[PBEsol on r2SCAN geometries] CuAl2 (I4/mcm, tetragonal), Li substitutional on Cu (LiCu), Δμ_i ≤ 0 and vacancy E_f ≥ 0 as the only bounds on the rich limits, no limits from other compounds (remark: not checked against measurements): solution energy (Cu-rich, Li from bulk Li) = 0.65 eV, solution energy (Al-rich, Li from bulk Li) = 0.13 eV
[PBEsol on r2SCAN+rVV10 geometries] a (110) superlattice of perovskite SrTiO3 and BaTiO3, 1 and 1 cation planes in turn, stress-free, space group Pm, pseudocubic axes a ≤ b (remark: this method missed its lab check): optical permittivity along a = 6.03, optical permittivity along b = 6.03, optical permittivity along c = 6.26
[r2SCAN ΔSCF on r2SCAN+rVV10 geometries] pristine (-111) facet of m-ZrO2, Si atom (in ClH2Si; bonded to 2 H and Cl, and to O of the surface) of reacted SiH2Cl2 (split into ClH2Si (on O and Zr) and Cl (on Zr)), surface coverage 0.75 nm⁻² (remark: its lab check passed, but had no case like this; other products may be lower): core-level Si 2p3/2 binding energy (from the vacuum level of the adsorbate-free surface, calibrated to one measured line) = 107.26 eV
[LAK on r2SCAN geometries] amorphous In-Ga-Zn oxide (In:Ga:Zn = 2:2:1), O atom (bonded to 1 In and 2 Ga at 1.83 to 2.26 Å), defect-free, quenched sample 2 (remark: such values missed their lab check; a learned potential made the glass): quadrupole coupling C_Q of ¹⁷O = 5.49 MHz
[ωB97M-V/SMD//B3LYP-D4 with 12 explicit outer waters] aqueous species Mn(OH)4(H2O)2⁻, octahedral geometry, quintet state: mean total intrinsic atomic orbital charge on the outer waters = -0.53 e
[ωB97M(2) with measured sublimation enthalpies] reaction Ru(C6H6)(chd)(g) + 2 H2(g) → Ru(s) + C6H6(g) + 3 C2H4(g), chd: 1,3-cyclohexadiene (remark: the same calculation in ωB97M-V missed its lab check): reaction enthalpy at 298 K = 0.31 eV
[ωB97X-D3(BJ)] gaseous SiF3(Me-amd)⁺, doublet, cation of: (N,N'-dimethylacetamidinato)trifluorosilane: Hirshfeld charge on the Si atom = 0.62 e, least positive Hirshfeld charge on one F atom = -0.18 e, most positive Hirshfeld charge on one F atom = -0.17 e, Hirshfeld charge on the N,N'-dimethylacetamidinato ligand = 0.91 e, Hirshfeld spin population on the Si atom = 0.02, Hirshfeld spin population on each F atom = 0.00
[RPBE//r2SCAN+rVV10] hydroxylated β-Ga2O3(010) with 5.8 terminal and 5.8 bridging OH/nm², reaction OH* + EtSH → SEt* + H2O (surface group's replacement), lateral cell area of 1.37 nm² (remark: not checked against measurements): adsorption energy before reaction (negative if bound) = 0.35 eV, reaction energy (from the separated reactants to the separated products) = 0.06 eV, reaction energy (from the separated reactants to the separated products, at the best site found) = 0.14 eV, reaction energy (from the separated reactants to the adsorbed products, before desorption) = 0.27 eV, desorption energy of the gaseous product = -0.21 eV
[r2SCAN+rVV10] hydroxylated α-cristobalite SiO2(101) with 4.9 single silanols per nm², reaction O-SiMe2(NMe2)* + OH → O-SiMe(NMe2)(OH)* + Me (ligand's substitution by a radical; following O-H* + SiMe2(NMe2)2 → O-SiMe2(NMe2)* + HNMe2; the grafted Si is bonded to one O of the surface), lateral cell area of 1.63 nm²: length of the new Si-O bond in the product = 1.65 Å
[r2SCAN+rVV10] La2Si2O7 with an amorphous structure, reaction La-O + H2O → La-OH + H-O of one molecule with one La-O bond, one representative site: d(La–O) = 2.64 Å, attacked La neighbors 8 O, leaving O neighbors 1 Si + 3 La, ∠La–O–X = 94°, 98°, 113° from this bond (remark: a learned potential made the glass; other bonds change too; the attacked bond doesn't fully break): zero-point correction to the reaction energy (from the free gas and the empty glass) = 0.07 eV
[r2SCAN+rVV10] bare monoclinic HfO2(001), Cl atom (in Cl3Ti; bonded to Ti, and to 2 Hf of the surface) of reacted TiCl4 (split into Cl3Ti (on Hf and O) and Cl (on Hf)), coverage 0.95 per nm² (remark: the surface is metastable, as it has a lower form; other products may be lower): bond length Cl-Ti = 2.75 Å, shortest bond length Cl-Hf (to the surface) = 2.67 Å, longest bond length Cl-Hf (to the surface) = 2.69 Å, height above the adsorbate-free surface's top heavy atom = 0.7 Å
[DFT-r2SCAN] low-density amorphous InGaZnO4 (5.24 g/cm³), O atom (bonded to 2 In and 1 Ga; to 2 In, 1 Ga and 1 Zn without the defect; 3.30 Å from the defect) at an O vacancy holding one H (charge -1; as H on metal; the missing O was bonded to 2 In and 1 Ga; nearest metals In at 1.6 Å, In at 2.0 Å, In at 2.9 Å, In at 3.5 Å and Ga at 3.5 Å) (remark: not checked against measurements; a learned potential made the glass; metals trap two of the electrons, and in HSE06 such forms are almost never as stable as charge +1; without the cell's charged background, about 0.2 eV higher per unit of positive charge; with the core hole its sign may differ): initial-state O 1s binding-energy shift (relative to its element's mean in the defect-free film) = -0.14 eV, initial-state O 1s binding-energy shift (relative to the same atom without the defect) = 0.12 eV
[r2SCAN-D4//ωB97X-D3(BJ)] gas-phase dissociation ZnMe(O2CH) → Zn(O2CH) + CH3 (remark: not checked against measurements): bond dissociation energy at 0 K = 2.91 eV
[TASK] regular Si-Si bond with added 2 F near the interface of SiO2 on Si(001) (model 2), at a depth of 1.9 Å in the Si from interface 1 (remark: one site in one model; one charge is only metastable; the same calculation in HSE06 missed its lab check): transition level above valence band of Si (+2/0) = -1.43 eV
[PBE0-D3(BJ)/SMD//B3LYP-D4] Ge–Si bond cleavage in Ge(GeH3)(SiH3)(OH)-SiH3 (a cluster model of SiGe) by HF2⁻ in aqueous solution, reactants plus 3 explicit H2O, etchant conc. 1 M, direct non-adduct route (remark: this method missed its lab check): Gibbs energy of the reactant complex relative to the separated reactants (25 °C) = 19.0 kJ/mol, Gibbs energy of the intermediate relative to the separated reactants (with the bond broken and a new group on the center, 25 °C) = 137.8 kJ/mol, Gibbs energy of the second transition state relative to the separated reactants (3 H transfers, 25 °C) = 141.2 kJ/mol, Gibbs energy of the product complex relative to the separated reactants (25 °C) = 17.1 kJ/mol
[DFT-r2SCAN] asymmetric 46.8° grain boundary (1 -12 8)/(14 -3 2) (Σ19) in CsCl-type NiAl (remark: not checked against measurements): grain boundary energy = 1.4 J/m²
[RPBE//rev-vdW-DF2] BCl2 adsorbate on Co(0001) (remark: the same calculation in rev-vdW-DF2 missed its lab check): formation energy (against HCl(g), BH3(g) and H2(g)) = -1.62 eV
[RPBE on r2SCAN+rVV10 geometries] one Ni atom on free-standing pristine monolayer GaS (remark: not checked against measurements): barrier to pass through the sheet from its deepest site = 1.63 eV
[RPBE on r2SCAN geometries] NiSi (Pnma, orthorhombic), Mg impurity, Δμ_i ≤ 0 and vacancy E_f ≥ 0 as the only bounds on the rich limits, no limits from other compounds (remark: not checked against measurements): equilibrium activation energy of diffusion as an interstitial, from its most stable site (Ni-rich) = 4.79 eV, equilibrium activation energy of diffusion as an interstitial, from its most stable site (Si-rich) = 3.86 eV
[DFT-r2SCAN] m-phase HfO2(001) contacted on both sides by Ti3AlC(001), Hf atom (bonded to 6 O at 2.01 to 2.49 Å and 1 Al at 3.08 Å; 2.8 Å into the monoclinic HfO2(001) from the electrode's outer plane) in a stack (remark: one small model of the interface; the stack's own moments are left out): Bader charge of Hf (ground state) = 2.49 e, gain of electrons on the atom with a core hole (in the bands within about 1 eV of the Fermi level) = 0.63
[ωB97X-D3(BJ)] ligand-exchange intermediate for CuCl(g) + Al(CH3)3(g) → Cu(CH3)(g) + Al(CH3)2Cl(g), singlet, with both the reactant and the product bonds: entropy at 298 K and 1 bar relative to the separated reactants = -151.7 J/(mol K), Cu-Al distance (additional bond between the two reactants) = 2.38 Å, Cu-Al Mayer bond order (additional bond between the two reactants) = 0.25, total Hirshfeld charge on the first reactant's atoms = 0.16 e
[r2SCAN + transition-state theory with a kT/h prefactor] oxygen vacancy (V_O) in the vicinity of the GeO2/Ge(001) interface, 5.1 Å into the amorphous GeO2 from interface 2, total charge 0, reaction: Ge-Ge + H2 → Ge-H + H-Ge (remark: one path at one site in one model; may include a change elsewhere in the stack; not checked against measurements): log10 of the zero-point-corrected forward rate per second (at 125 °C) = -7.0, log10 of the zero-point-corrected forward rate per second (at 400 °C) = 1.4, log10 of the zero-point-corrected reverse rate per second (at 125 °C) = -17.2, log10 of the zero-point-corrected reverse rate per second (at 400 °C) = -4.7
[scalar-relativistic r2SCAN] pair of neutral In and Pt atoms in vacuum, lowest state found, repulsive part of V(R), classical collision of moving In with stationary Pt, lab-frame projectile energy (remark: not checked against measurements): nuclear stopping cross section (at 159 eV) = 416 eV Å², nuclear stopping cross section (at 477 eV) = 824 eV Å², nuclear stopping cross section (at 1589 eV) = 1580 eV Å², nuclear stopping cross section (at 4766 eV) = 2680 eV Å²
[RPBE] LaPd (Cmcm, orthorhombic): lattice constant a = 4.0255 Å, lattice constant b = 11.2743 Å, lattice constant c = 4.7256 Å [experiment: a = 3.947, b = 11.036, c = 4.663 Å (Guinier powder diffraction, on the paper's own axes)]
[DFT-PBEsol] Gd-doped wurtzite AlN with Gd on 8.33% of cation sites, (0001) film with ε_xx = ε_yy = +3% in the film plane, one Al44Gd4N48 SQS supercell, all dipoles reversed together via the layered hexagonal structure: spontaneous polarization (half the charge switched along c) = 110.7 μC/cm²
[r2SCAN + harmonic transition-state theory] Ru2Al3 (I4/mmm, tetragonal), N_i diffusion, [001] direction, where diffusivity is lowest (remark: not checked against measurements; reaching this path from the most stable site may cost more): log10 of the diffusivity in m²/s (100 °C) = -40.1, log10 of the diffusivity in m²/s (400 °C) = -24.7, log10 of the diffusivity in m²/s (800 °C) = -17.5, activation energy of diffusion (Arrhenius slope at 400 °C) = 2.56 eV, log10 of the diffusion prefactor D0 in m²/s (400 °C) = -5.5
[optB88-vdW//rev-vdW-DF2] reaction Ni(dmap)* → Ni(CH3N(CH3)CHCH(CH3)O)* + H* on Si-terminated NiSi2(111), dmap: 1-dimethylamino-2-propoxide (remark: the same calculation in rev-vdW-DF2 missed its lab check; the barrier may be too low, as DFT didn't follow the whole path): activation barrier from the adsorbed reactant = 1.91 eV
[rev-vdW-DF2] atomic H adsorbed on Si-terminated CoSi2(111) precovered with 1.3 Co(Cp) per nm², 1.49 nm² cell (remark: this method missed its lab check on clean surfaces; the clean surface's cell may differ in width): change in adsorption energy from the clean surface (positive if weaker) = 0.06 eV
[r2SCAN+rVV10] bare Cu(111) surface, C atom (bonded to 3 H and Al, and to Cu of the surface) of intact adsorbed AlMe3, surface coverage 1.14 nm⁻²: shortest bond length C-H = 1.09 Å, longest bond length C-H = 1.11 Å, bond length C-Al = 2.12 Å, bond length C-Cu (to the surface) = 2.18 Å, height above the adsorbate-free surface's top heavy atom = 2.3 Å
[r2SCAN + T-matrix and Boltzmann transport] AlAs, Sn substitutional on Al (SnAl), q = +1, defect density 1×10²⁰ cm⁻³, without phonon-carrier scattering (remark: this method missed its lab check on dopants that give free carriers; the defect's scattering is probably a little low): lattice thermal conductivity at 300 K (with only the defect's force-constant change) = 81.2 W/(m K)
[r2SCAN-D4//PBE0-D3(BJ)] gas-phase reaction ZrCp(NMe2)3 + NH3 → Zr(NH2)(NMe2)3 + CpH (remark: not checked against measurements): reaction enthalpy at 298 K = 89.7 kJ/mol
[ωB97M-V//r2SCAN+rVV10] (110) face of rutile TiO2 without adsorbates, reaction Ti* + 4 Hacac(g) → Ti vacancy holding 4 H + Ti(acac)4(g) at a top Ti atom (originally bonded to 5 O), A = 1.15 nm² per surface cell (remark: r2SCAN+rVV10 missed its lab check on which materials etch; sensitive to the slab's thickness): overall reaction energy per atom removed = -1.15 eV